First-principles data

Crystal & Space group & System & Theory & Remark & Result & measured \\
\hline
CsRb2Cl3 & P-3m1 & - & GGA-PBEsol & - & average volume per atom 37 A^3/atom & - \\
RbLiAg$_2$Te$_2$ & P-3m1 & - & B1WC & - & theoretical electronic band gap 1.5 eV & - \\
Cu$_4$AlGaS$_6$ & Cm & +2.4% (001) biaxial strain & DFT-LDA & - & theoretical electronic band gap 0.0 eV & - \\
Cs2RbK3At6 & Cm & - & PBE0 & doubtful: it includes the strain energy of another functional's geometry & ΔE$_{mix}$ vs. P-3m1 CsK$_2$At$_3$ and P-3m1 CsRb$_2$At$_3$ 0.886 meV/atom & - \\
Mg6CuAg & I4/mmm & - & GGA-PBEsol & - & mean density of states in a window of roughly ±0.2 eV centred on E$_F$ 0.324 states/eV per atom & - \\
gallium arsenide (GaAs) & P4$_2$/mnm & - & GFN1-xTB (tight binding) & - & average volume per atom 25 A^3/atom & GaAs (F-43m): volume = 22.59 Å³/atom (diffraction) \\
BaNiRhP$_2$ & I-4m2 & - & HSE & - & mean density of states in a window of roughly ±0.2 eV centred on E$_F$ 0.587 states/eV per atom & - \\
KBrF$_2$ & P6$_3$/mmc & - & r²SCAN & - & lowest Γ-point phonon frequency excluding acoustic modes (imaginary reported as negative) -25.79 cm⁻¹; mean clamped-ion dielectric constant 2.155; mean long-wavelength refractive index 1.468; birefringence n$_∥$ − n$_⊥$ relative to the optic axis 0.222 & - \\
MgB$_2$GeO$_6$ & R-3 & +1.5% (11-20) biaxial strain & r²SCAN & - & theoretical electronic band gap 5.3 eV & - \\
Rb2TlAsO4 & Imm2 & - & DFT-LDA & - & formation enthalpy -1.6 eV/atom & - \\
SnSi$_3$O$_8$ & P3 & - & DFT-LDA & doubtful: it includes the strain energy of another functional's geometry & formation enthalpy -2.6 eV/atom & - \\
HP1-SiS2 & P21/c & +2.4% uniaxial strain along [010] & DFT-LDA & without LO-TO splitting & top zone-centre optical mode 590 cm⁻¹ & unstrained SiS2 (bulk chain structure of edge-sharing tetrahedra, Ibam): highest zone-centre phonon = 630 cm⁻¹ (Raman) \\
In$_4$Al$_4$PAs$_7$ & R3m & - & GGA-PBEsol & - & theoretical smallest valence-to-conduction band gap at the same k-point 0.485 eV & - \\
Ti$_3$Rh & Fm-3m & - & GGA-PBEsol & not the ground state; without LO-TO splitting & top zone-centre optical mode 219 cm⁻¹ & - \\
MgAl & P4/mmm & - & r²SCAN & - & calculated density 2.258 g cm⁻³; mean nearest-neighbour distance 2.972 Å; a 2.972 Å; cell length c 4.271 Å; mean bond length between the Mg site and its 12 nearest neighbours 2.988 Å & - \\
RuPSe & P2$_1$/c & +2.25% (001) biaxial strain & BLYP & - & average volume per atom 19 A^3/atom & - \\
In$_5$AsSb$_4$ & R3m & - & r²SCAN+SOC & - & mean density of states in a window of roughly ±0.2 eV centred on E$_F$ 0.024 states/eV per atom & - \\
Cu$_3$SbS$_4$ & P-43m & uniaxial strain ε = +2.4% along [111] & r²SCAN+rVV10 & - & mean density of states in a window of roughly ±0.2 eV centred on E$_F$ 0.243 states/eV per atom & - \\
antiperovskite Y$_3$AlC & - & - & SCAN+rVV10 & - & formation enthalpy -0.6 eV/atom & - \\
RbCdP & P-6m2 & - & r²SCAN & - & formation enthalpy -0.4 eV/atom & - \\
KRhSe$_2$ & R-3m & - & r²SCAN & - & average volume per atom 23 A^3/atom & - \\
Ag$_5$In & R32 & - & GGA-PBEsol & - & mean density of states in a window of roughly ±0.2 eV centred on E$_F$ 0.272 states/eV per atom; polycrystalline shear modulus in the Voigt-Reuss-Hill approximation 29.11 GPa; aggregate Young's modulus Y (VRH) 80.26 GPa; single-crystal elastic constant C11 156.2 GPa; single-crystal elastic constant C12 104.1 GPa; single-crystal elastic constant C13 74.84 GPa & - \\
AuBiO4 & I-4 & - & r²SCAN & - & calculated density 8.153 g cm⁻³; a 6.225 Å; cell length c 4.940 Å & - \\
MnGa$_{12}$ & Im-3 & - & HSE & - & net magnetic moment μ 0.3 μ_B/atom & - \\
La$_2$AgCuSi$_2$ & P-6m2 & - & r²SCAN & - & formation enthalpy -0.6 eV/atom & - \\
K$_2$CaTiS$_4$ & P2/m & - & r²SCAN & - & average volume per atom 24 A^3/atom & - \\
chalcopyrite cadmium tin phosphide & - & - & GGA-PBEsol & without LO-TO splitting & top zone-centre optical mode 339 cm⁻¹ & - \\
Zr$_2$BiSb & R3m & uniaxial strain ε = -1.5% along [0001] & r²SCAN & - & a 4.114 Å; cell length c 21.08 Å; calculated density 8.275 g cm⁻³; mean nearest-neighbour distance 2.905 Å; distance from zirconium to the closest atom in its first coordination shell 2.854 Å; maximum first-shell Zr–neighbour separation r$_{max}$ 3.060 Å & - \\
Rb$_4$HgP$_2$ & R-3m & - & GAM & doubtful & static relative permittivity 9 & - \\
ScAl$_3$N$_4$ & Amm2 & pressurized to 4 GPa & PBEsol on HSE06 bands with spin–orbit coupling & - & isotropic average of the electron mobility at T = 300 K 352.6 cm2/V·s & - \\
ZrSnO$_4$ & P2$_1$/c & - & r²SCAN & - & mean bond length between the Zr site and its 6 nearest neighbours 2.105 Å & - \\
NaLuRuH$_6$ & F-43m & - & r²SCAN & without LO-TO splitting & top zone-centre optical mode 1919 cm⁻¹ & - \\